Computed values

Experiment gives InS (Pnnm) a volume of 23.29 Å³/atom (diffraction). Within PBEsol+D3, rhombohedral InS in R$\bar{3}$m is found to have a cell volume per atom of 25.1 A^3/atom.